Computed values

CaNiAu5As3 (Pm) by DFT (r2SCAN) => V/N 19 Å³ per atom
Fe4Ru5Rh3Sn4 (P-43m) by DFT (r2SCAN) => E_form -0.2 eV/atom
SnTaO4 (C2) by r2SCAN+rVV10 => E_form -2.5 eV/atom
Co2FeSi (Fm-3m) by DFT (r2SCAN) => largest site-resolved magnetic moment 3.10 μB, saturation magnetization 1.59 T, absolute DOS spin polarization at E_F 71 %, energy change from FM to the most stable non-FM ordering 185 meV per magnetic atom [expt.: ordered moment 2.6 μB (L2_1 full Heusler, for Fe, 300 K, XMCD at L2), saturation magnetisation 1.546 T (bulk)]
Rb4Ti2NH2OF15 (P1) by DFT (r2SCAN) => shear elastic modulus 9 GPa, Young's modulus 24 GPa
Cr3Mn3In2 (P4/mmm) by DFT (r2SCAN) => net magnetic moment μ 1.0 μ_B/atom
FeAl2Ge (Cmcm) by DFT (r2SCAN) => net magnetic moment μ 0.0 μ_B/atom
iron(II,III) oxide (P21/m) by r2SCAN+U => E_form -1.6 eV/atom [expt.: Fe3O4 (spinel, Fd-3m): formation enthalpy -1.65 eV/atom (298 K)]
B4N4Se3 (P2) by DFT (r2SCAN) => net magnetic moment μ 0.0 μ_B/atom
Ga3Te2 (R-3m) by r2SCAN+rVV10 => net magnetic moment μ 0.0 μ_B/atom
LaAu2O (P4/nmm) by DFT (r2SCAN) (remark: the magnetic order is undecided) => largest site-resolved magnetic moment 0.06 μB, saturation magnetization 0.05 T, absolute DOS spin polarization at E_F 15 %
ordered Be3As0.5P1.5 (P-3m1) by DFT (r2SCAN) => mass density 2.66 g/cm3, E_hull (compound itself excluded from the hull) 80 meV/atom, cohesive energy of the solid 3.80 eV/atom
sulfur (103) (Pnnm) by r2SCAN+D4 => surface energy σ 0.1 J/m^2
La8Zr5Tc3O28 (R-3m) by DFT (r2SCAN) => shear elastic modulus 88 GPa, Young's modulus 226 GPa
scandium tellurate (P42/mnm), spin-paired calculation by r2SCAN+rVV10 => computed bandgap 3.1 eV
Li2Zn2GeO5 (Pnma), spin-paired calculation by DFT (r2SCAN) => E_form -1.9 eV/atom
Cs3MgInSn3 (P21/m) by DFT (r2SCAN) => V/N 47 Å³ per atom
Cu3WO6 (Pa-3) by r2SCAN+U => net magnetic moment μ 0.0 μ_B/atom
Eu2Co4GeP3 (P4mm) by DFT (r2SCAN) => mass density 7.63 g/cm3, E_hull (compound itself excluded from the hull) 3 meV/atom, cohesive energy of the solid 4.52 eV/atom, density of states at the Fermi level 0.66 per eV per atom
ScWAs3 (I4/mmm) by r2SCAN+rVV10 => E_form -0.4 eV/atom
PtHg3 (Cmmm) by DFT (r2SCAN) => V/N 23 Å³ per atom
ZrMoGa3 (P-1) by DFT (r2SCAN) => net magnetic moment μ 0.0 μ_B/atom
rutile-type zirconia by hybrid DFT (HSE06) => computed minimum direct band gap 5.23 eV [expt.: ZrO2 (monoclinic, P21/c): smallest direct gap 5.3 eV (electron energy loss spectroscopy)]
WFeB (001) (Pnma) by DFT (r2SCAN) => work function φ 4.3 eV